Computed values

InGa6As5Sb2 [Imm2, #44], +2% (001) biaxial strain, out-of-plane dimension fixed by PBEsol (remark: without LO-TO splitting) => ω_max(Γ) 246 cm^-1
LaYCu2 [P4/mmm, #123] by HSE06 => DOS near E_F (about ±0.2 eV) 0.602 states/eV per atom
Cd2MgHg2ZnS6 [Cm], -2% biaxial strain in the (001) plane by r²SCAN => longest Hg–X distance (X = first-shell neighbor) 2.569 Å, strain perpendicular to the (001) plane 2.324 %
TaRhCoZn [I-4m2, #119] by HSE06 => DOS near E_F (about ±0.2 eV) 0.249 states/eV per atom, average Fermi velocity 7.064 10⁵ m/s, isotropic shear modulus μ (Hill approximation) 102.0 GPa, E_Hill 266.7 GPa, elastic stiffness constant C11 314.5 GPa, elastic stiffness constant C12 168.4 GPa
γ-magnesium orthogermanate, -1.5% [001] uniaxial strain by HSE06 => V/N 10.0 Å³/atom; vs experiment: unstrained Mg2GeO4 (Fd-3m): volume 10.01 Å³/atom (diffraction)
Mg2Hg4Se5S [Cm, #8], +1.5% (100) biaxial strain, out-of-plane dimension fixed by r2SCAN+D4 => calculated energy gap 0.63 eV
Sc2SbTe [P-6m2] by PBEsol => elastic Debye temperature θ_D 306.3 K
BaRuCdH6 [Cm, #8] by r²SCAN => electron effective mass 0.96 m_0
YScZnAg [F-43m, #216] by vdW-DF3-opt1 => V/N 20.6 Å³/atom
BaBiAs [P2_1/m, #11] by r2SCAN+SOC (remark: doubtful) => DOS near E_F (about ±0.2 eV) 0.338 states/eV per atom
CuIn4AlS8 [P-42m], on the lattice of CuIn4AlSe8 by r²SCAN => calculated smallest direct gap 0.583 eV
Zr2SSe3 [Pm, #6] by r2SCAN+D3(BJ) => lowest optical phonon frequency at Γ (imaginary shown as negative) 68.47 cm^-1
Ti4C2PSe [P-6m2] by MACE-MPA-0 (machine-learned potential) => elastic stiffness constant C44 139.1 GPa, ν_H 0.226, longitudinal acoustic velocity (polycrystalline average) 7.983 km/s, speed of sound (shear waves, polycrystal) 4.748 km/s, elastic Debye temperature θ_D 665.3 K
ScNbCo4 [F-43m] by HSE06 => DOS near E_F (about ±0.2 eV) 0.663 states/eV per atom
tantalum tetratelluride [P4/mcc, #124] by LDA => V/N 28.1 Å³/atom; vs experiment: TaTe4 (P4cc): volume 28.89 Å³/atom (diffraction)
BiFeB2O6 [R-3, #148] by PET-OMat-S (machine-learned potential) (remark: not the ground state) => V/N 11.1 Å³/atom